{"formula": "Co4Si", "sg": "I4/m", "case": "uniaxially strained by -1.5% along [001]", "xc": "r2SCAN", "average volume per atom [Å^3/atom]": 10.8}
{"formula": "FeTaF6", "sg": "Fm-3m", "case": "uniaxially strained by -2% along [001]", "xc": "PBEsol", "average volume per atom [Å^3/atom]": 16.0}
{"formula": "zinc cyanamide", "sg": "I-42d", "xc": "r2SCAN", "average volume per atom [Å^3/atom]": 13.1, "experiment": "volume 13.16 Å³/atom (293 K, diffraction)"}
{"formula": "HfSnO4", "sg": "Pmmm", "xc": "PET-OMat-S (machine-learned potential)", "average volume per atom [Å^3/atom]": 12.7}
{"formula": "Ni3Cu", "sg": "P4/mmm", "xc": "EAM (force field)", "average volume per atom [Å^3/atom]": 11.1}
{"formula": "Mn3ZnC", "sg": "Pm-3m", "case": "biaxially strained by +1.2% in the (110) plane", "xc": "HSE06", "average volume per atom [Å^3/atom]": 13.7}
{"formula": "TaPt", "sg": "Cmcm", "xc": "r2SCAN", "average volume per atom [Å^3/atom]": 16.6}
{"formula": "ordered Cd0.5Zn0.5S0.5Se0.5", "sg": "R3m", "case": "uniaxially strained by -1.5% along [0001]", "xc": "r2SCAN", "average volume per atom [Å^3/atom]": 23.9}